Simulation summary

Compound & Symmetry & System & experiment & Theory & Remark & Result \\
\hline
VN4 & P-1 & - & - & r²SCAN+D3(BJ) & not the ground state & average volume per atom 8.4 Å^3/atom \\
SrZrTeO6 & P312 & at 9 GPa & - & r2SCAN meta-GGA & - & strong-absorption edge at α = 10 × 10⁴ cm⁻¹ 4.855 eV; optical reflectivity at a wavelength of 589 nm 10.29 %; refractive index n (λ = 589 nm) 1.945; optical constant k at λ = 589 nm 0.000; refractive index n (λ = 193 nm) 2.203; optical constant k at λ = 193 nm 0.501 \\
PS$_{2}$ & P$\bar{3}$m1 & - & - & LDA (VWN) & - & electronic DOS in a window of about ±0.2 eV centered on the Fermi energy 0.353 states/eV per atom; average Fermi velocity 6.138 10⁵ m/s \\
PtPdGe2Si2 & R-3m & - & - & MACE-MPA-0 (machine-learned potential) & - & wavenumber of the lowest-lying optical phonon at the Brillouin zone centre (negative if imaginary) 35.09 1/cm \\
C$_{4}$H$_{5}$BrClN$_{3}$ & P$\bar{1}$ & under an applied pressure of 1.5 GPa & - & r²SCAN+D3(BJ) & doubtful & harmonic mean of the directional hole effective masses 1.388 m0 \\
Co$_{6}$MoNb & P4/mmm & - & - & PBEsol+DMFT & - & largest persistent d-electron local moment in the paramagnet 0.541 μ_B; max. instantaneous d moment 1.761 μ_B; effective mass enhancement 1.695 \\
Zn$_{3}$MgSr$_{4}$Ge$_{4}$ & Imm2 & - & - & GGA-PBEsol & - & enthalpy of formation -0.52 eV/atom \\
C$_{4}$H$_{8}$N$_{12}$Se$_{6}$ & P2$_{1}$/c & - & - & HSE06+D3(BJ) & - & calculated band gap E$_{g}$ 0.24 eV \\
matlockite-type BaFBr & - & - & volume = 25.20 Å³/atom (diffraction) & GGA-PBEsol & - & average volume per atom 24.7 Å^3/atom \\
ZnWO4 & P2/c & +2% uniaxial strain along [001] & unstrained ZnWO4 (P2/c): volume = 11.07 Å³/atom (293 K, diffraction) & r2SCAN meta-GGA & - & average volume per atom 11.1 Å^3/atom \\
B19 IrMo & Pmma & - & a = 4.429, b = 2.752, c = 4.804 Å (polycrystal, X-ray powder diffraction, on the paper's own axes) & r2SCAN meta-GGA & - & unit cell dimension a 4.426 Å; b 2.759 Å; c-axis lattice parameter 4.824 Å; volumetric mass density 16.24 g/cm^3; mean nearest-neighbour distance 2.712 Å \\
CsAsCl6 & F-43m & - & - & DFT-LDA & - & average volume per atom 26.9 Å^3/atom \\